D022 HfGa3 (I4/mmm): theory against experiment

Lattice constant a
- calculated, r2SCAN: 3.857 Å
- measured: 3.881 Å (diffraction)